1. hcp Au in P63/mmc: optB88-vdW bulk modulus K 167 GPa [measured: Au (fcc, Fm-3m): bulk modulus 167 GPa (ultrasonic)]
2. hexagonal NiTe, -1.5% isotropic strain within the (0001) plane: GGA-PBEsol (remark: without LO-TO splitting) highest optical phonon frequency at Γ 203 cm⁻¹
3. rhombohedral Ge1 Pb9 in #160: MACE-MPA-0 (machine-learned potential) V/N 40.3 Å^3/atom
4. SiCu3 in Pm-3m: MACE-MPA-0 (machine-learned potential) (remark: without LO-TO splitting) highest optical phonon frequency at Γ 259 cm⁻¹
5. tetragonal Cr1 O1 in #131, -1.6% isotropic strain within the (001) plane: GGA-PBEsol (remark: doubtful) hole effective mass (harmonic mean over directions) 6.411 m0
6. rhombohedral Al1 Ga1 O3 in #148, +1.5% isotropic strain within the (0001) plane: PBE+D3(BJ) strain energy E_s 6.430 meV/atom, mean in-plane stress σ_∥ (positive = tensile) 7.188 GPa
7. tetragonal Bi1 S2 Si2 V1 in #99: SevenNet-l3i5 (machine-learned potential) lowest optical phonon frequency at Γ (imaginary shown as negative) -71.64 cm⁻¹
8. monoclinic Mo2 Nb1 V1 in #10: TPSS theoretical band-gap energy 0.00 eV
9. cubic B12 Th1 in #225: r²SCAN unit-cell parameter a 7.598 Å, density 5.477 g cm⁻³, mean nearest-neighbour distance 1.831 Å [measured: a = 7.612 Å (fcc)]
10. KLaTi2O6 in P4/mmm: LDA m_e* 0.58 m0
11. In8WSSe6 in P3m1, at 1.5 GPa: r²SCAN+rVV10 volume change -3.967 %
12. rhombohedral Cd1 Hg1 S1 Se1 in #160: LDA unit-cell parameter a 4.191 Å, c lattice constant 20.56 Å, density 6.755 g cm⁻³, mean nearest-neighbour distance 2.545 Å
13. alpha-quartz GeO2 in #154: GW (G0W0@PBE) theoretical band-gap energy 5.87 eV [measured: band gap 6.6 eV (hexagonal, quartz type)]
14. orthorhombic Ga1 In2 Te4 Tl1 in #23: PET-OMat-S (machine-learned potential) V/N 33.1 Å^3/atom
15. AlBNP in P-6m2, +3% uniaxial strain along [11-20]: PBE+D3(BJ) V/N 14.3 Å^3/atom
16. orthorhombic Al1 B1 N2 in #38, at a pressure of 2 GPa: r²SCAN0 theoretical E_g^dir 5.412 eV